Li$_{6}$Cu$_{4}$MgZn$_{4}$Si$_{5}$S$_{20}$ (space group I$\bar{4}$), (312) facet by r2SCAN → γ$_{surf}$ 0.60 J/m^2
NaY$_{2}$F$_{7}$ (space group R$\bar{3}$m) by r2SCAN → crystallographic density D$_{x}$ 3.94 g/cc, decomposition energy (negative if stable) 65 meV/atom, cohesive energy per atom 5.68 eV atom⁻¹
Na$_{3}$SbO$_{4}$ (trisodium antimonate) (space group P2/c) by r2SCAN → average volume per atom 12.1 Å³ per atom [experiment: volume 12.21 Å³/atom (diffraction)]
ErScNi (space group Pmc2$_{1}$) by r2SCAN → crystallographic density D$_{x}$ 7.36 g/cc, decomposition energy (negative if stable) 23 meV/atom, DOS at the Fermi level 0.94 per eV per atom
Al$_{16}$O$_{23}$ (space group P1) by r²SCAN+rVV10 → hole self-trapping energy 1.37 eV, position of the hole polaron level relative to the valence band edge 2.70 eV
Li$_{5}$CoIr$_{3}$ (space group P$\bar{6}$2m) by r2SCAN → compression modulus 126 GPa
K2Sr14Ge3Te9 (space group P1), (100) surface by r²SCAN+rVV10 → γ$_{surf}$ 0.59 J/m^2
BaPdPtIn$_{2}$ (space group P4/nmm), (112) facet by RPBE → adsorption energy of intact CO$_{2}$ (RPBE) -0.37 eV
PtHgCd (space group P-62m) by r2SCAN → compression modulus 115 GPa
Na$_{3}$LuF$_{6}$ (space group Ia$\bar{3}$) by r2SCAN → computed energy gap 6.15 eV
KBa$_{3}$CaTa$_{3}$N$_{8}$ (space group P2$_{1}$/c) by a learned potential, on a structure that the potential relaxed and DFT didn't → volume of the MLFF-optimized structure without DFT optimization 18.74 Å³ per atom, MLIP formation energy (MLIP-relaxed structure, no DFT relaxation) -1.094 eV atom⁻¹, ΔE$_{MLIP}$ vs. competing phases (MLIP-relaxed, not DFT-relaxed) 64 meV/atom
TaAsO$_{4}$ (space group P2$_{1}$/c) by r2SCAN → shear modulus 49 GPa, Young modulus 120 GPa